{"compound": "elpasolite Cs2LiYCl6", "experiment": "band gap 7.5 eV (estimate from optical spectroscopy)", "method": "HSE06@PBE", "computed minimum direct energy gap [eV]": 6.558}